{"formula": "hexagonal WC", "xc": "DFT (r2SCAN)", "volume per atom [Å3/atom]": 10.4, "expt.": "volume = 10.38 Å³/atom (300 K, diffraction)"}
{"formula": "hexagonal CaAcNi4", "sg": "No. 191", "xc": "DFT (r2SCAN)", "volume per atom [Å3/atom]": 19.1}
{"formula": "Al2TeSe", "sg": "P3m1", "xc": "rev-vdW-DF2", "calculated smallest direct gap [eV]": 1.23}
{"formula": "cubic Zr3TiAs4", "sg": "No. 221", "xc": "r²SCAN+rVV10", "calculated density [g/cm^3]": 6.60, "formation energy with respect to competing phases [meV/atom]": 104, "atomization energy per atom [eV/atom]": 5.57, "density of states at the Fermi level [per eV per atom]": 0.60}
{"formula": "Li2CeAs2", "sg": "P-3m1", "xc": "r²SCAN+rVV10", "E_f [eV/atom]": -1.12}
{"formula": "cubic Li2PbSn", "sg": "No. 225", "xc": "DFT (PBE)", "calculated density [g/cm^3]": 6.50, "formation energy with respect to competing phases [meV/atom]": 5, "atomization energy per atom [eV/atom]": 2.63, "density of states at the Fermi level [per eV per atom]": 0.22}
{"formula": "trigonal AsTeI", "sg": "No. 156", "xc": "r²SCAN+rVV10", "exfoliation energy [meV Å⁻²]": 18.6}
{"formula": "Nb-doped MoTe2 (10^18.5 cm⁻³) grown at 650 °C with an anion share of 0.3", "xc": "VASP (PBEsol with hybrid band edges)", "base-10 logarithm of the hole concentration per cm³": 18.11, "acceptor ionization energy E_A [eV]": 0.110, "supersaturation of the dopant [eV]": -0.779}
{"formula": "AuHg", "sg": "P-3m1", "xc": "r²SCAN+rVV10", "calculated density [g/cm^3]": 16.83, "atomization energy per atom [eV/atom]": 2.20, "density of states at the Fermi level [per eV per atom]": 0.258}
{"formula": "hexagonal BaPdAu", "sg": "No. 194", "xc": "r²SCAN+rVV10", "calculated E_gap [eV]": 0.00}
{"formula": "TiC on 2.1 nm HfO2 and 0.5 nm SiO2, oxygen plane with 3 vacant, contact plane with 4 vacant", "xc": "DFT (PBEsol)", "ideal work of adhesion [J/m²]": 9.09}
{"formula": "orthorhombic Ra2WO5", "sg": "No. 62", "xc": "DFT (r2SCAN)", "calculated density [g/cm^3]": 9.11, "formation energy with respect to competing phases [meV/atom]": -27, "atomization energy per atom [eV/atom]": 6.00}
{"formula": "In2O3: In2O3 with 3 O removed, in charge state +2, structure b8d506", "xc": "DFT (r2SCAN)", "total energy change from the initial state [eV]": 0.12}
{"formula": "SnS, doped with 10^19.95 cm⁻³ Na, grown at 375 °C with anion share 1", "xc": "VASP (PBEsol with hybrid band edges)", "remark": "in holes, at the solubility limit", "log10 of the maximum achievable doping in cm⁻³": 19.94}
{"formula": "MgNi2GaGe", "sg": "P3m1", "case": "(11-20) surface, no spin", "xc": "DFT (r2SCAN)", "E_surf [J/m²]": 1.18}
{"formula": "tetragonal CeIr2Be2", "sg": "No. 139", "xc": "DFT (r2SCAN)", "site magnetic moment (max.) [μB]": 0.76, "μ_0M_s [T]": 0.12, "absolute spin polarisation at the Fermi level [%]": 37}
{"formula": "trigonal K26Si6O25", "sg": "No. 143", "xc": "DFT (r2SCAN)", "calculated density [g/cm^3]": 2.43, "formation energy with respect to competing phases [meV/atom]": 33, "atomization energy per atom [eV/atom]": 4.25}
{"formula": "trigonal Ag3Cd2 (01-11)", "sg": "No. 164", "xc": "DFT (r2SCAN)", "workfunction [eV]": 4.24}
{"formula": "SiO2: α-quartz with 1 B, 1 Na and 1 H added, and 1 O removed, in charge state +2, structure 65530c", "xc": "Our DFT code (PBEsol)", "total energy change from the initial state [eV]": 0.35}
{"formula": "monoclinic TiGeO4", "sg": "No. 14", "xc": "DFT (r2SCAN)", "volume per atom [Å3/atom]": 9.9}
{"formula": "triclinic Sr6Ni4Ga2O17", "sg": "No. 2", "xc": "r²SCAN+U", "calculated smallest direct gap [eV]": 0.87}
{"formula": "Ba2YAlPo5", "sg": "Cmc21", "xc": "r²SCAN+rVV10", "volume per atom [Å3/atom]": 37.9}
{"formula": "zinc-doped InAs containing 47 mol% GaAs, with a dopant concentration of 10^18.5 cm⁻³, after growth in 10^−1 bar of hydrogen at 850 °C and anion share 0.6 followed by annealing at 400 °C", "xc": "HSE (33% exact exchange) defect and phase energies with PBEsol corrections in mass action", "remark": "in holes, at the solubility limit", "log10 of the maximum achievable doping in cm⁻³": 19.90}
{"formula": "orthorhombic SrLu11Ir12 (1 3 0)", "sg": "No. 65", "xc": "DFT (r2SCAN)", "E_surf [J/m²]": 1.90}